Calculated properties

Crystal & Symmetry & Case & Theory & Remark & Result & observed \\
\hline
Pd5Ge & C2/m & - & HISS & - & near-Fermi-level density of states (DOS, window half-width ≈ 0.2 eV) 0.317 states/eV per atom & - \\
Sr2SCl2 & P-3m1 & lattice parameters set to Ca2SCl2 values & PET-OMat-S+D3(BJ) (machine-learned potential) & without LO-TO splitting & highest phonon wavenumber at q = 0 (without LO–TO splitting) 277 1/cm & - \\
In3AlO6 & P-6m2 & -0.8% uniaxial deformation along [11-20] & evGW0@r2SCAN & - & computed minimum direct band gap 3.340 eV & - \\
CdHg2BeTe4 & I-4 & - & DFT-HSE06 & - & ΔEf -0.4 eV/atom & - \\
MgCd3S3Te & Pmn21 & - & DFT-r2SCAN & doubtful: two programs disagree under PBEsol & volume per atom 27 Å^3/atom & - \\
Fr2MnCl6 & Fm-3m & - & PBEsol+U & - & largest single-site spin moment (m_max) 3.401 μB & - \\
Na2TlInBr4 & P2/m & +3% uniaxial deformation along [100] & MACE-MPA-0 (machine-learned potential) & - & E_strained − E_unstrained 1.344 meV atom⁻¹; σ_uniaxial (tensile > 0) 0.440 GPa & - \\
Cu2PtNi & Pmmm & - & PET-OMAD-S (machine-learned potential) & - & B0 193 GPa & - \\
Ca4H6BrCl & C2/m & (010) plane strained biaxially by -0.75% & r2SCAN+D3(BJ) & - & total (electronic + ionic) dielectric constant 12 & - \\
VW2 & C2/m & - & SevenNet-0 (machine-learned potential) & - & B0 279 GPa & - \\
Zn5NiO6 & C2/m & - & DFT-r2SCAN & without LO-TO splitting & highest phonon wavenumber at q = 0 (without LO–TO splitting) 529 1/cm & - \\
InGa5Sb6 & R3 & (0001) plane strained biaxially by +1% & PET-OMAD-S (machine-learned potential) & - & E_strained − E_unstrained 1.912 meV atom⁻¹; mean in-plane normal stress in the tension-positive convention 1.020 GPa & - \\
MgHg3Se3Te & Pmm2 & - & TPSS & - & ΔEf -0.4 eV/atom & - \\
MgCaGe2P4 & I-4 & - & DFT-r2SCAN & - & volume per atom 23 Å^3/atom & - \\
Ag4Pt2InAl & P-6m2 & - & r2SCAN+SOC & - & volume per atom 18 Å^3/atom & - \\
CaZrTi2O7 & C2 & - & DFT-PBEsol & - & polycrystalline transverse sound velocity 3.186 km s⁻¹; θD from elastic constants 444.1 K & - \\
MgScCu2 & P6_3/mmc & - & DFT-r2SCAN & - & volume per atom 17 Å^3/atom & - \\
RuPtZnAl & F-43m & - & DFT-PBEsol & - & θD from elastic constants 412.9 K & - \\
Li3NbO4 & I4/mmm & (110) plane strained biaxially by -0.75% & r2SCAN+D3(BJ)-ATM & without LO-TO splitting & highest phonon wavenumber at q = 0 (without LO–TO splitting) 704 1/cm & - \\
AuMg3Zn2 & Amm2 & - & SOGGA & - & volume per atom 17 Å^3/atom & - \\
SbAsN2O2 & P1 & - & SevenNet-l3i5+D3(BJ) (machine-learned potential) & - & volume per atom 17 Å^3/atom & - \\
MgZn5Te6 & Pmm2 & - & PET-OMAD-S+D3(BJ) (machine-learned potential) & - & ΔEf -0.4 eV/atom & - \\
Mg2Hg2Se3Te & R3m & +1% biaxial strain in the (11-20) plane & DFT-PBEsol & - & volume per atom 29 Å^3/atom & - \\
In3Ga2N4As & R3m & - & DFT-r2SCAN & - & volume per atom 16 Å^3/atom & - \\
BeZnGe2N4 & I-4 & under an applied pressure of 1.5 GPa & DFT-r2SCAN & - & computed minimum direct band gap 2.950 eV & - \\
K3BrCl2F6 & C2/m & - & DFT-r2SCAN & - & ΔEf -1.8 eV/atom & - \\
Pb2CGe & P6_3mc & - & DFT-HSE06 & - & computed band-gap energy 0.0 eV & - \\
HfAuIn & F-43m & - & DFT-HSE06 & - & computed band-gap energy 0.6 eV & - \\
HgNi & Pm-3m & (001) plane strained biaxially by -1.5% & DFT-r2SCAN & - & ρ_calc 14.33 g/cm³; nearest-neighbor distance averaged over all atoms 2.693 Å; shortest Hg–X distance (X in the first shell) 2.693 Å; maximum distance from Hg to its first-shell neighbors 2.693 Å; out-of-plane strain normal to (001) 2.894 % & unstrained HgNi (AuCu (L1_0) type, P4/mmm): density = 15.4 g/cm³ (X-ray density, X-ray diffraction) \\
InAlP2 & P-4m2 & - & r2SCANh & - & computed minimum direct band gap 2.252 eV & Al0.5In0.5P (alloy, F-43m): smallest direct gap = 2.69 eV (film, 5 K) \\
K2GaH5 & P4/mmm & - & DFT (LDA) & - & ΔEf -0.2 eV/atom & - \\
Sc2TiGeC & P4/mmm & - & rVV10 & doubtful: it includes the strain energy of another functional's geometry & ΔEf -0.6 eV/atom & - \\